WPt2 in I4/mmm by rev-vdW-DF2 => softest optical mode frequency at q = 0 (negative if unstable) 73.19 cm-1
Hf3Mo2Pd in P4/mmm by DFT-PBEsol => formation energy -0.29 eV per atom
Li2CdSiSe4 in I-42m by DFT-PBEsol => formation energy -0.80 eV per atom
Cd2PCl2 in C2/m by MACE-MPA-0 (machine-learned potential) (remark: doubtful: it relaxed to a cell whose proportions differ from the given one's by over 8%; without LO-TO splitting) => top zone-centre optical mode 424 cm-1
antiperovskite Er3InN by rMS-RPBEl => cell volume per atom 22.3 Å³ per atom [expt.: volume = 21.25 Å³/atom (diffraction)]
ordered HgSe0.75Te0.25 in R3m, under biaxial strain of +1.2% in the (11-20) plane by DFT-PBEsol => softest optical mode frequency at q = 0 (negative if unstable) 18.19 cm-1
SrTe in P63/mmc, -1.2% [11-20] uniaxial strain by DFT-r2SCAN => cell volume per atom 38.0 Å³ per atom
In5AlN4As2 in P3m1 by PET-MAD-S 1.6 (machine-learned potential) (remark: without LO-TO splitting) => top zone-centre optical mode 709 cm-1
ZrSn2S4Se2 in Cm, under biaxial strain of +1.5% in the (010) plane by HSE06+D3(BJ) => softest optical mode frequency at q = 0 (negative if unstable) 40.70 cm-1
FeCo2PdN in P4/mmm, strained +1.12% in shear between [110] and [001] by DFT-r2SCAN => magnetic moment 1.33 μ_B/atom
ordered Sn0.125Si0.875 in P3m1, under biaxial strain of +1.2% in the (0001) plane by DFT-PBEsol => cell volume per atom 22.0 Å³ per atom
MnIr3 in P4/mmm, under biaxial strain of +0.75% in the (110) plane by WC (remark: not the ground state) => magnetic moment 0.00 μ_B/atom
TaPt2 in I4/mmm by DFT-PBEsol => c13 190.2 GPa, c33 497.6 GPa, c44 103.5 GPa, Poisson's ratio (Hill) 0.378
Cd3FeCu2O6 in C2/m by DFT-PBEsol => N(E) within ~0.4 eV of E_F 0.241 states/eV per atom, electron spin polarization in an energy window around E_F -42.29 %, highest spin moment of any atom 2.595 μ_B
HfNb2 in Cmcm, on the lattice of TiNb2 by PET-MAD-S 1.6 (machine-learned potential) (remark: without LO-TO splitting) => top zone-centre optical mode 210 cm-1
ordered MoS0.25Se1.75 in P3m1 by r2SCAN+rVV10 => formation energy -0.53 eV per atom
Al2RuGa3 in R-3m by DFT (LDA) => cell volume per atom 15.1 Å³ per atom
CdZn2In2O6 in R3m, at a pressure of 2.5 GPa by MACE-MPA-0 (machine-learned potential) (remark: without LO-TO splitting) => top zone-centre optical mode 643 cm-1
MgMoO4 in Cmcm by rVV10 (remark: without LO-TO splitting) => top zone-centre optical mode 925 cm-1
KSnBr3 in R3c by PET-OMat-S (machine-learned potential) => cell volume per atom 39.4 Å³ per atom
ordered Mg0.75Cd0.25Te in P-43m by N12-SX => theoretical bandgap 2.78 eV [expt.: Mg0.75Cd0.25Te (alloy, F-43m): band gap = 2.8 eV (film)]
In2Al3PAs4 in I-4m2 by EV93 => direction-averaged optical dielectric constant 9.396, n_∞ (orientational average) 3.065
YMn2GeSi in I4mm by SevenNet-0 (machine-learned potential) => formation energy -0.59 eV per atom
NaZr2SbTe2 in R-3m by DFT-r2SCAN => formation energy -1.01 eV per atom
La2TeS in R-3m by SevenNet-l3i5 (machine-learned potential) => bulk elastic modulus 59 GPa
NbTaSi2C4 in P3m1 by HSEsol (remark: without LO-TO splitting) => top zone-centre optical mode 741 cm-1
TiPdAl in P63/mmc by r2SCAN+SOC => formation energy -0.70 eV per atom
RbK2TlCl4 in P2/m by DFT-HSE06 => Debye characteristic temperature from elastic data 169.8 K
CdI2-type SiS2 in P-3m1, +0.5% uniaxial strain along [11-20] by rev-vdW-DF2 => strain energy 0.242 meV/atom, stress along the uniaxial loading direction (positive for tension) 0.923 GPa
Ag2CdSiS4 in Pmn21 by DFT-HSE06 (remark: without LO-TO splitting) => top zone-centre optical mode 528 cm-1
MgMnNi4Au2N2 in I4/mmm, under biaxial strain of -1% in the (100) plane by DFT-PBEsol (remark: not the ground state) => cell volume per atom 11.4 Å³ per atom
Na2PdC2 in P-3m1, -3.6% [0001] uniaxial strain by DFT-HSE06 => length of lattice vector a 4.517 Å, c-axis length 5.064 Å, D_calc 3.274 g cm⁻³, mean nearest-neighbour distance 1.939 Å, distance from palladium to the closest atom in its first coordination shell 1.911 Å, maximum first-shell bond length around palladium 1.911 Å [expt.: unstrained Na2PdC2 (P-3m1): a = 4.464 Å (powder diffraction)]